Computed values

Compound & Space group & Method & Average plasma frequency [eV] & lab value \\
\hline
Ba2Rh12Sb7 & No. 174 & r2SCAN, from the Fermi surface & 1.55 & - \\
L21 Co2ZnGe & - & r2SCAN, from the Fermi surface & 4.64 & - \\
cubic SrVO3 & - & r2SCAN, from the Fermi surface & 3.27 & SrVO3 (Pm-3m): plasma energy 2.42 eV (film, Drude fit to infrared ellipsometry) \\
ScTiN2 & No. 166 & r2SCAN, from the Fermi surface & 5.69 & - \\
Ag5Al4 & No. 63 & r2SCAN, from the Fermi surface & 4.63 & - \\
Rh5HgGa4 & No. 123 & r2SCAN, from the Fermi surface & 4.61 & - \\
L21 Co2NbGa & - & r2SCAN, from the Fermi surface & 3.07 & - \\
W3Al2Si4 & C2 & r2SCAN, from the Fermi surface & 2.80 & - \\
ZrIrSi & No. 62 & r2SCAN, from the Fermi surface & 2.88 & - \\
LaIr3Ge2 & No. 191 & r2SCAN, from the Fermi surface & 4.93 & - \\
CaAl2Ge2 & P-3m1 & r2SCAN, from the Fermi surface & 0.90 & - \\
Heusler LiNi2Ge & - & r2SCAN, from the Fermi surface & 6.52 & - \\
Ta2Rh5Ge & No. 123 & r2SCAN, from the Fermi surface & 4.44 & - \\
MgHf2Al5 & Pbam & r2SCAN, from the Fermi surface & 5.04 & - \\
C14 ZrAl2 & - & r2SCAN, from the Fermi surface & 1.98 & - \\
Tb2Ni2Al & No. 65 & r2SCAN, from the Fermi surface & 4.46 & - \\
Sm2Rh2Cu & No. 71 & r2SCAN+rVV10, from the Fermi surface & 4.07 & - \\
V2Rh5Si & No. 55 & r2SCAN, from the Fermi surface & 1.78 & - \\
Hf2MnAl3 & No. 166 & r2SCAN, from the Fermi surface & 2.24 & - \\
Cu3Si & No. 194 & r2SCAN, from the Fermi surface & 7.09 & - \\
ScTi2Al5 & No. 139 & r2SCAN, from the Fermi surface & 3.59 & - \\
TbAl3 & No. 166 & r2SCAN, from the Fermi surface & 4.20 & - \\
Nb5N6 & No. 193 & r2SCAN, from the Fermi surface & 2.74 & - \\
PrNiGe & Pnma & r2SCAN, from the Fermi surface & 2.79 & - \\